Computed values

compound; symmetry; system; observed; method; remark; result
Ba2Ta5O9; #123; -; -; DFT-r2SCAN; -; density of states within about 0.4 eV of the Fermi energy 0.138 states/eV per atom
MgSnFeF6(1 0 0); #5; 10.5 Å film; -; DFT-PBEsol; -; electron affinity χ 3.50 eV
Ta5Ru6Pt(0 0 1); #71; 6.3 Å film; -; SevenNet-l3i5 (machine-learned potential); -; surface energy per unit area 2.39 J/m2
FeRh2In(1 1 0); #225; 4.4 Å film; -; r2SCAN+rVV10; doubtful: it includes the strain energy of another functional's geometry; surface energy per unit area 1.88 J/m2
BaGaAlTe4; -; (100) film, about 8 Å thick (on the ordered crystal's own axes); -; DFT-r2SCAN; -; calculated bandgap energy 2.02 eV
MnRh; #221; neutral vacant Rh site (Va_Rh), 32-atom cell; -; PBEsol+DMFT; -; "largest paramagnetic-state d-shell local moment at long times 3.803 μB; max. instantaneous d moment 3.930 μB"
BaPt3Cu2; #191; La on the Ba site (La_Ba), 1 in 6; -; optPBE-vdW; doubtful: it includes the strain energy of another functional's geometry; energy of substitution -1.03 eV
Hf3Zr9Mo3C13F2; #1; close pair; -; PET-MAD-S 1.6 (machine-learned potential); doubtful: the cell, or its vacuum, may be too small for this result; E_int of the pair (< 0 for attraction) 1.658 eV
YAg2GaAl; P4/nmm; (100) surface, 8.3 Å film; -; DFT-r2SCAN; -; surface energy per unit area 1.28 J/m2
La5GaAl2; #140; -; -; SOGGA; -; density of states within about 0.4 eV of the Fermi energy 1.130 states/eV per atom
cubic SnO2; #205; Si on the O site (Si_O), 1 in 16; -; DFT-HSE06; doubtful: it includes the strain energy of another functional's geometry; energy of substitution 5.77 eV
NiSi2P3(1 0 0); #44; 5.2 Å film; -; DFT-r2SCAN; -; density of states within about 0.2 eV of the Fermi energy 0.372 states/eV per atom
GaS; #166; Li on the Ga site (Li_Ga), 1 in 14; GaS (3-layer polytype, R-3m): band gap = 2.55 eV (film, room-temperature photoluminescence); HISS; -; "calculated widest band gap in the vicinity of the Fermi level 2.061 eV; calculated E_LUMO − E_HOMO 2.061 eV"
W2S2SeTe; #156; I on the Te site (I_Te) (site 2 of 2), 1 in 6; -; r2SCAN+rVV10; -; "unit-cell edge length a 3.285 angstrom; lattice constant c 26.18 angstrom; doped-site bond distance d_avg, averaged over the 3 nearest neighbours 2.738 angstrom; lattice volume change on a per-atom basis -0.271 %"
WRh8; #139; -; -; r2SCAN+D3(BJ); -; enthalpy of formation -0.15 eV atom⁻¹
Fe3PtNi2; -; (110)-cut slab, about 7 Å thick (on the ordered crystal's own axes); -; DFT-PBEsol; -; net magnetic moment μ 1.67 μB per atom
BaSrCa2Sb2O(1 0 0); #107; 4.8 Å film; -; HISS; -; calculated bandgap energy 1.19 eV
NbW4CN4; #156; -; -; DFT-HSE06; -; density of states within about 0.4 eV of the Fermi energy 0.317 states/eV per atom
Fe8Sn; #139; -; -; PET-OMat-S (machine-learned potential); without LO-TO splitting; highest Γ-point phonon frequency 265 cm^-1
rhombohedral V2O3(11-20); -; 7.2 Å film; -; DFT-PBEsol; doubtful: the cells may be in different spin or electronic states, so their differences needn't come from the stated change; surface energy per unit area 1.47 J/m2
ScCuZnAl; #216; neutral Sc-on-Zn antisite (Sc_Zn), 32-atom cell; -; DFT-r2SCAN; -; "mean outward relaxation of the nearest neighbours around the defect 0.088 angstrom; greatest distance moved by any host atom 0.107 angstrom"
Nb3Ru4Cu(1 0 0); #139; 8.8 Å film; -; DFT-r2SCAN; -; electron work function 4.56 eV
BiGaO3; P21/c; (001) surface, 3.8 Å film; -; vdW-DF-C09; -; electron affinity χ 2.48 eV
Be3Zn2CdSe3Te3; P31m; -; -; DFT-HSE06; doubtful: it includes the strain energy of another functional's geometry; excess enthalpy over a mechanical mixture of P3m1 BeCdSeTe and P3m1 BeZnSeTe -2.214 meV per atom